DFT results

ZrPtNi4 intermetallic in F-43m, No. 216 was studied in DFT-HSE06, where its ν_VRH equals 0.304, its longitudinal wave velocity of the polycrystalline aggregate equals 5.499 km s⁻¹, its polycrystalline shear wave velocity equals 2.918 km s⁻¹ and its Debye temperature Θ_D from the average sound velocity equals 416.9 K.

Within DFT-PBEsol, MgSe in R3m (+2% uniaxial strain along [1-100]) (remark: without LO-TO splitting) is found to have a top zone-centre optical mode of 304 cm^-1.

Within DFT-r2SCAN, magnesium mercury zinc sulfide (Mg2HgZn2S5) in R3m, No. 160 is found to have a volume per atom of 22.0 Å^3/atom.

face-centered cubic iridium (-0.8% [110] uniaxial strain) was studied in DFT (LDA), where its volume per atom equals 13.7 Å^3/atom. Measurements on unstrained Ir (Fm-3m) find a volume of 14.15 Å³/atom (diffraction).